Calculated properties

Calculations on orthorhombic CdTe₆Zn₅ (Pmm2, No. 25) with PBEsol (remark: without LO-TO splitting) yield a highest zone-center phonon of 191 cm-1.
Calculations on MoFe2Rh (I4/mmm) with r2SCAN (remark: doubtful; without LO-TO splitting) yield a highest zone-center phonon of 257 cm-1.
With PBEsol, we obtain for hexagonal GeIrTi (P6̄m2, No. 187) (remark: without LO-TO splitting) a highest zone-center phonon of 265 cm-1.
Calculations on trigonal Ca₂O₃Sr (P3̄m1, No. 164) (at 12 GPa) with PBEsol (remark: without LO-TO splitting) yield a highest zone-center phonon of 544 cm-1.
With WC, we obtain for cubic BiMgTl (F4̄3m, No. 216) (remark: without LO-TO splitting) a highest zone-center phonon of 191 cm-1.
Calculations on tetragonal AuCs₃I₂ (I4/mmm, No. 139) with rev-vdW-DF2 (remark: without LO-TO splitting) yield a highest zone-center phonon of 75 cm-1.
With PBEsol, we obtain for orthorhombic O₄PtSn (Cmmm, No. 65) (remark: without LO-TO splitting) a highest zone-center phonon of 769 cm-1.
Calculations on scheelite-type AsLuO₄ with r2SCAN (remark: without LO-TO splitting) yield a highest zone-center phonon of 824 cm-1. Experiment gives AsLuO4 (I41/amd) a highest zone-centre phonon of 905 cm⁻¹ (polarised Raman).
With PBEsol, we obtain for orthorhombic FeNbO₄ (Pnc2, No. 30) (cell parameters taken from ScNbO₄) (remark: without LO-TO splitting) a highest zone-center phonon of 762 cm-1. In experiments on unstrained FeNbO4 (monoclinic, ordered wolframite type, P2/c), the highest zone-centre phonon is 818 cm⁻¹ (powder, Raman).
Calculations on trigonal HfSe₆SnZr (P312, No. 149) with PET-OMat-S+D3(BJ) (machine-learned potential) (remark: without LO-TO splitting) yield a highest zone-center phonon of 236 cm-1.
With PBEsol, we obtain for monoclinic As₂Mo (C2/m, No. 12) (under uniaxial strain of +4.5% in the [001] direction, other dimensions fixed) (remark: without LO-TO splitting) a highest zone-center phonon of 291 cm-1.
With PBEsol, we obtain for hexagonal MoP (P6̄m2, No. 187) (under uniaxial strain of +0.8% in the [11̄00] direction) (remark: without LO-TO splitting) a highest zone-center phonon of 411 cm-1. When unstrained MoP (P-6m2) is measured, the highest zone-centre phonon is 409 cm⁻¹ (single crystal, Raman at room temperature).
With MACE-MPA-0 (machine-learned potential), we obtain for tetragonal AlGa₂Ir₃ (P4/mmm, No. 123) (remark: without LO-TO splitting) a highest zone-center phonon of 336 cm-1.
With r²SCAN+D3(BJ), we obtain for trigonal S₅Se₅Sn₂Ti₃ (P3m1, No. 156) (cell parameters taken from Hf₃Sn₂S₅Se₅) (remark: without LO-TO splitting) a highest zone-center phonon of 334 cm-1.
Calculations on tetragonal Cu₂SrTe₂ (I4/mmm, No. 139) (under uniaxial strain of +1.2% in the [100] direction) with PBEsol (remark: without LO-TO splitting) yield a highest zone-center phonon of 143 cm-1.
With PET-OMat-S (machine-learned potential), we obtain for rhombohedral CdK₂P₂Rb₂ (R3̄m, No. 166) (remark: without LO-TO splitting) a highest zone-center phonon of 324 cm-1.
With SevenNet-l3i5 (machine-learned potential), we obtain for orthorhombic Al₄CuTi (Cmmm, No. 65) (remark: without LO-TO splitting) a highest zone-center phonon of 406 cm-1.
Calculations on trigonal As₂SSc₃ (P3̄m1, No. 164) (biaxial ε∥ = +3.6%, (0001) plane) with PBEsol (remark: without LO-TO splitting) yield a highest zone-center phonon of 279 cm-1.
Calculations on monoclinic ScYZn₄ (C2/m, No. 12) (cell parameters taken from YScAg₄) with r2SCAN (remark: without LO-TO splitting) yield a highest zone-center phonon of 209 cm-1.
With vdW-DF2, we obtain for BaRaCaSO6 (F-43m) (remark: without LO-TO splitting) a highest zone-center phonon of 595 cm-1.
With PBEsol, we obtain for rhombohedral B₂FeInO₆ (R3̄, No. 148) (under uniaxial strain of +1% in the [112̄0] direction) (remark: not the ground state; without LO-TO splitting) a highest zone-center phonon of 1206 cm-1.
With r2SCAN, we obtain for orthorhombic AlAs₃Ga₃P (Amm2, No. 38) (remark: without LO-TO splitting) a highest zone-center phonon of 381 cm-1.
With PET-OMat-S (machine-learned potential), we obtain for monoclinic As₂InZn (P2/m, No. 10) (remark: without LO-TO splitting) a highest zone-center phonon of 205 cm-1.
With HSE03, we obtain for tetragonal FeNiPt₂ (P4/mmm, No. 123) (remark: without LO-TO splitting) a highest zone-center phonon of 233 cm-1.
With r2SCAN, we obtain for β-Al₂O₅Ti (Cmcm, No. 63) (under uniaxial strain of -1% in the [001] direction) (remark: without LO-TO splitting) a highest zone-center phonon of 901 cm-1.
With PBEsol, we obtain for trigonal Al₂LuMgPt₂ (P3̄m1, No. 164) (remark: without LO-TO splitting) a highest zone-center phonon of 344 cm-1.
Calculations on tetragonal Ge₄Ta₃TiZr₄ (I4̄2m, No. 121) with HSE06 (remark: without LO-TO splitting) yield a highest zone-center phonon of 314 cm-1.
Calculations on CdAs2 (P43212) with r2SCAN (remark: without LO-TO splitting) yield a highest zone-center phonon of 266 cm-1.
With HSE06, we obtain for monoclinic Ga₂In₂S₅Se (C2, No. 5) (under uniaxial strain of -4.5% in the [100] direction) (remark: without LO-TO splitting) a highest zone-center phonon of 371 cm-1.
With PET-OMAD-S (machine-learned potential), we obtain for NiAs-type CuSn (remark: without LO-TO splitting) a highest zone-center phonon of 233 cm-1.
Calculations on tetragonal RuTa₂ (I4/mmm, No. 139) with r2SCAN (remark: without LO-TO splitting) yield a highest zone-center phonon of 204 cm-1.
With PET-MAD-S 1.6 (machine-learned potential), we obtain for arsenopyrite-type AsFeSe (remark: without LO-TO splitting) a highest zone-center phonon of 327 cm-1.